First-principles data

crystal	space group	case	method	remark	result	experimental value
PbGe₂C	R3m	+1.6% equibiaxial strain in (11-20), other strain components zero	LAK	-	DOS near E_F (about ±0.2 eV) 0.085 states/eV per atom	-
Au	Fm-3m	-	AM05	-	DOS near E_F (about ±0.2 eV) 0.281 states/eV per atom; average Fermi velocity 13.47 10⁵ m/s; modulus of rigidity (Hill average) 25.98 GPa; VRH Young's modulus 74.24 GPa; elastic stiffness coefficient c11 193.0 GPa; elastic stiffness coefficient c12 164.4 GPa	shear modulus 27.6 GPa, Young's modulus 79 GPa, C11 192.44 GPa (single crystal, 296.5 K), C12 157 GPa (single crystal, 298 K, adiabatic)
rock salt NbC	-	external pressure of 1.5 GPa	GGA-PBEsol	-	DOS near E_F (about ±0.2 eV) 0.358 states/eV per atom; average Fermi velocity 8.238 10⁵ m/s	-
Lu₂NiSiS₆	P4/mmm	keeping the La₂NiSiS₆ lattice	r²SCAN	-	DOS near E_F (about ±0.2 eV) 0.360 states/eV per atom	-
TaNb₂C₃	R32	under uniaxial strain of +1.5% in the [0001] direction	GGA-PBEsol	-	DOS near E_F (about ±0.2 eV) 0.802 states/eV per atom; total energy per atom referenced to zero strain 5.361 meV/atom; uniaxial normal stress (compression negative) 10.15 GPa	-
LiPd₂Zn	Fm-3m	keeping the LiPd₂Sn lattice	PW91	-	DOS near E_F (about ±0.2 eV) 0.206 states/eV per atom; average Fermi velocity 9.454 10⁵ m/s	-
Pb₂TaSnO₆	P4/mmm	keeping the Ca₂TaSnO₆ lattice	LAK	-	DOS near E_F (about ±0.2 eV) 0.443 states/eV per atom	-
rock salt TiN	-	-	LDA+SOC	-	DOS near E_F (about ±0.2 eV) 0.404 states/eV per atom; average Fermi velocity 7.284 10⁵ m/s	-
NbZrV2Si4	Pmm2	at 12 GPa	revPBE	-	DOS near E_F (about ±0.2 eV) 0.668 states/eV per atom	-
PbSnAs2	P-6m2	-	rSCAN	doubtful	DOS near E_F (about ±0.2 eV) 0.217 states/eV per atom	-
Pd₂Co₃	R-3m	biaxially strained by -0.8% in the (001) plane	DFT-LDA	-	DOS near E_F (about ±0.2 eV) 1.012 states/eV per atom; spin polarization ratio near the Fermi energy -67.06 %; maximum local spin moment 1.818 Bohr magnetons	-
W3GeSi5	Imm2	-	GGA-PBE	doubtful	DOS near E_F (about ±0.2 eV) 0.110 states/eV per atom	-